Calculated properties

Al₄Pd₂CaSrSi₂ (space group C2, No. 5)
functional: hybrid DFT (HSE06)
volume per atom: 19.1 Å3/atom

In₂Au₃ (space group P-3m1, No. 164)
functional: DFT (r2SCAN)
enthalpy of formation: -0.22 eV per atom

Sn₂GeSe₃ (space group C2/m, No. 12), C2/m ordering
functional: MS1
computed energy band gap: 0.00 eV

In5N2P2Sb (space group R3m), at 4 GPa
functional: DFT (r2SCAN)
ΔV/V_0: -4.843 %

FeRbO₆I (space group P312, No. 149)
functional: DFT (r2SCAN)
maximum atom-resolved spin moment: 1.817 μ_B

AgSr₂O₂Cl (space group R-3m, No. 166)
functional: DFT (PBEsol)
static k value: 7.6

AgY₂Mg (space group Fm-3m, No. 225)
functional: RPA@r2SCAN
enthalpy of formation: -0.17 eV per atom

ZnIr₂Sc₂ (space group Immm, No. 71)
functional: SG4
volume per atom: 17.3 Å3/atom

ordered Ta₀.₈Nb₀.₂Mo (space group P4/mmm, No. 123)
functional: PET-OMat-S (machine-learned potential)
enthalpy of formation: -0.16 eV per atom

Pb₅S₂SeTe₂ (space group I4mm, No. 107), (110)-plane biaxial strain: +3%
functional: hybrid DFT (HSE06)
computed lowest direct bandgap: 1.149 eV

La₂SbO₂ (space group I4/mmm, No. 139)
functional: SevenNet-l3i5 (machine-learned potential)
volume per atom: 23.2 Å3/atom

GaNi₅Se₂ (space group I4/mmm, No. 139)
functional: LDA (VWN)
near-Fermi-level density of states (DOS, window half-width ≈ 0.2 eV): 0.540 states/eV per atom

PtU (space group Cmcm, No. 63), +3.6% biaxial strain in (001), no Poisson relaxation
functional: DFT (LDA)
computed energy band gap: 0.00 eV
observed: unstrained PtU (phase not stated): band gap = 0 eV (a metal, no gap)

SnZn₄Mn (space group R3m, No. 160)
functional: PET-OMat-S (machine-learned potential)
remark: doubtful
VRH shear modulus G: 11.05 GPa
Young's modulus E in the Hill approximation: 31.20 GPa
highest zone-center phonon frequency of the computed cell: 260.8 1/cm
Poisson's ratio (Voigt–Reuss–Hill average): 0.412
longitudinal acoustic velocity (polycrystalline average): 3.214 km/s
transverse wave speed c_T in a polycrystalline solid: 1.244 km/s

Bi₃PtNi (space group P2₁/m, No. 11)
functional: SG4
near-Fermi-level density of states (DOS, window half-width ≈ 0.2 eV): 0.516 states/eV per atom

InZnCe (space group P6₃/mmc, No. 194), (11-20)-plane biaxial strain: +0.75%
functional: SevenNet-0 (machine-learned potential)
strain energy per atom: 0.384 meV atom⁻¹
average in-plane stress (tensile positive): 0.343 GPa

t-Se, under +1.5% shear between [11-20] and [0001]
functional: mBJ
remark: doubtful: the result may owe much to the strain of another method's geometry
strong-absorption edge at α = 10 × 10⁴ cm⁻¹: 2.296 eV

CdCu₂GeTe₄ (space group I-42m, No. 121), uniaxial [001] strain of +1%
functional: optB88-vdW
computed energy band gap: 0.00 eV

Sc₂Y₆CN (space group P4/mmm, No. 123)
functional: DFT (LDA)
near-Fermi-level density of states (DOS, window half-width ≈ 0.2 eV): 1.524 states/eV per atom

Pb₂SnZn₆Sc₆ (space group C2/m, No. 12)
functional: hybrid DFT (HSE06)
near-Fermi-level density of states (DOS, window half-width ≈ 0.4 eV): 0.557 states/eV per atom

C₈H₈O₂Te₂ (space group P-1, No. 2)
functional: r2SCAN+D3(BJ)
volume per atom: 11.5 Å3/atom

MoWAs₂Br₂ (space group P3m1, No. 156)
functional: DFT (LDA)
enthalpy of formation: -0.28 eV per atom

ordered Cd₀.₅Mg₀.₅S (space group I-42d, No. 122), using the PbMgS₂ cell parameters
functional: DFT (PBEsol)
hole eff. mass (directional harmonic avg.): 0.478 m_e

weberite-type NbLa₃O₇ (space group Pnma, No. 62)
functional: DFT (PBEsol)
enthalpy of formation: -3.36 eV per atom

OsCdF₆ (space group R-3, No. 148)
functional: SevenNet-0 (machine-learned potential)
remark: without LO-TO splitting
highest optical phonon frequency at Γ: 556 1/cm

Heusler GaFe₂Ti
functional: PBEsol+DMFT
largest screened d-shell local moment in the paramagnetic phase: 0.590 μ_B
largest equal-time local magnetic moment of any d shell: 1.850 μ_B
mass enhancement factor: 1.718

La₅BaO₈ (space group I-4, No. 82)
functional: DFT (r2SCAN)
remark: doubtful: the cell is unstable against strain in DFT
single-crystal elastic constant C11: 112.9 GPa
single-crystal elastic constant C12: 103.8 GPa
single-crystal elastic constant C13: 83.61 GPa
single-crystal elastic constant C33: 194.4 GPa
single-crystal elastic constant C44: 25.04 GPa

MoF₆ (space group P-31m, No. 162)
functional: r2SCAN+D3(BJ)
computed energy band gap: 4.42 eV

Te (space group P3121)
functional: WC
remark: doubtful: it relaxed to a cell whose proportions differ from the given one's by over 8%
volume per atom: 31.8 Å3/atom
observed: volume = 33.77 Å³/atom (diffraction)

ilmenite-type NbLiO₃ (space group R-3, No. 148)
functional: PBEsol+DMFT
largest screened d-shell local moment in the paramagnetic phase: 0.049 μ_B
largest equal-time local magnetic moment of any d shell: 1.365 μ_B

AuGa₂InP₄ (space group P-42m, No. 111)
functional: GFN1-xTB (tight binding)
remark: without LO-TO splitting
highest optical phonon frequency at Γ: 337 1/cm

Al₃S₄ (space group C2/m, No. 12)
functional: DFT (r2SCAN)
volume per atom: 17.6 Å3/atom